Computed values

Formula & Symmetry & Functional & Volume [Å³/atom] & expt. \\
\hline
Ag4Bi2O5 & Pnna & hybrid DFT (HSE06) & 17.5 & volume = 16.22 Å³/atom (diffraction) \\